Simulation summary

ordered ScTe0.5Se0.5 (space group R3m, no. 160), R3m order with 40% unlike pairs / mTASK / calculated E_gap 0.00 eV
B2 CuPd / PET-OMAD-S (machine-learned potential) / V/N 13.0 Å³/atom [expt.: volume 13.34 Å³/atom (diffraction)]
AsS (space group P63mc) / mBEEF (remark: doubtful: it includes the strain energy of another functional's geometry) / formation energy 0.50 eV atom⁻¹ [expt.: AsS (realgar (β)): formation enthalpy -33.6 kJ/mol, or -0.174 eV/atom (298 K)]
sodium beryllium zinc phosphide (NaBe2Zn2P3) (space group R3m, no. 160), R3m order with 50% unlike pairs / HSE06 / calculated E_gap 0.96 eV
Mn-Ga compound Mn2Ga5 (space group P4/mbm, no. 127) / PBEsol+DMFT / largest paramagnetic-state d-shell local moment at long times 2.214 μB / largest equal-time local magnetic moment of any d shell 2.782 μB
Mg-Zr-Pd compound MgZrPd2 (space group Fm-3m, no. 225) / r2SCAN / formation energy -0.71 eV atom⁻¹
CuO (copper monoxide) (space group C2/m, no. 12) / r2SCAN / formation energy -0.64 eV atom⁻¹ [expt.: CuO (C2/c): formation enthalpy -157 kJ/mol (298 K)]
In3PAs2 (space group I-4m2, no. 119) / r2SCAN / V/N 27.6 Å³/atom
InGa7Se7S (space group P3m1) / PET-OMAD-S+D3(BJ) (machine-learned potential) / V/N 23.1 Å³/atom
Pt2TaS4Te2 (space group C2/m, no. 12), +3% biaxial strain in the (001) plane / r2SCAN / cell length a 19.23 angstrom / b lattice parameter 3.728 angstrom / length of lattice vector c 6.183 angstrom / theoretical density 7.185 g/cm^3 / mean nearest-neighbour (NN) spacing 2.499 angstrom / minimum first-shell distance around S 2.403 angstrom
zinc tin sulfide (Zn3SnS4) (space group Pm-3m, no. 221) / PET-MAD-S 1.6 (machine-learned potential) / shear modulus (VRH average) 38.57 GPa / E_Hill 99.78 GPa / elastic constant C11 135.6 GPa / elastic constant C12 52.98 GPa / elastic constant C44 36.84 GPa / Poisson's ratio (Voigt–Reuss–Hill average) 0.293
sodium calcium tantalum oxide (NaCa4Ta3O12) (space group Im-3m, no. 229) / MN12-SX / calculated E_gap 4.94 eV